DFT results

PBE+D3(BJ) run on ordered Hf0.5Zr0.5S1.5Se0.5 (P3m1), uniaxial strain ∥ [0001]: +1% finished: minimum optical phonon frequency ω_min at the Γ point (imaginary modes negative) = 25.76 cm⁻¹
LDA run on open-framework silicon (Si24) finished: minimum optical phonon frequency ω_min at the Γ point (imaginary modes negative) = 55.16 cm⁻¹
PBE+D3(BJ) run on InOBr (Pmmn), +4.5% uniaxial strain along [010] finished: minimum optical phonon frequency ω_min at the Γ point (imaginary modes negative) = 50.06 cm⁻¹, mean electronic dielectric constant ε_∞ = 4.201, mean long-wavelength refractive index = 2.050
PBE+D3(BJ) run on WS2 (tungsten disulfide) (P63/mmc), +2.4% biaxial strain in (0001), no Poisson relaxation finished: minimum optical phonon frequency ω_min at the Γ point (imaginary modes negative) = 26.74 cm⁻¹, mean electronic dielectric constant ε_∞ = 11.78, mean long-wavelength refractive index = 3.433; vs observed: unstrained WS2 (3R, R3m): electronic permittivity = 19 (in the basal plane, 298 K, derived from reflectance at 0.83 um); unstrained WS2 (P63/mmc): refractive index = 3.75 (at 1550 nm, in the basal plane, spectroscopic ellipsometry)
SevenNet-l3i5 (machine-learned potential) run on Ti3NbO8 (C222) finished: minimum optical phonon frequency ω_min at the Γ point (imaginary modes negative) = 88.60 cm⁻¹
PET-MAD-S 1.6 (machine-learned potential) run on Al6PAs5 (Cm) finished: minimum optical phonon frequency ω_min at the Γ point (imaginary modes negative) = 75.57 cm⁻¹
PET-OMAD-S (machine-learned potential) run on AgSrAs (P42/mmc) finished: minimum optical phonon frequency ω_min at the Γ point (imaginary modes negative) = -84.82 cm⁻¹
PBE+D3(BJ) run on ReSSe (P-3m1) finished: minimum optical phonon frequency ω_min at the Γ point (imaginary modes negative) = 24.28 cm⁻¹
PBE run on tetragonal barium titanate, +2% (001) biaxial strain finished: minimum optical phonon frequency ω_min at the Γ point (imaginary modes negative) = -241.4 cm⁻¹
PBE run on Ta2LiAgO6 (R3), lattice parameters set to NaLiTa2O6 values finished: minimum optical phonon frequency ω_min at the Γ point (imaginary modes negative) = 69.80 cm⁻¹, mean electronic dielectric constant ε_∞ = 5.784, mean long-wavelength refractive index = 2.405, Δn (n_e − n_o) = -0.019
r²SCAN run on ZrN (zirconium nitride) (P63/mmc) finished: minimum optical phonon frequency ω_min at the Γ point (imaginary modes negative) = 129.5 cm⁻¹
PET-MAD-S 1.6 (machine-learned potential) run on PbAg2 (Fm-3m) finished: minimum optical phonon frequency ω_min at the Γ point (imaginary modes negative) = 72.50 cm⁻¹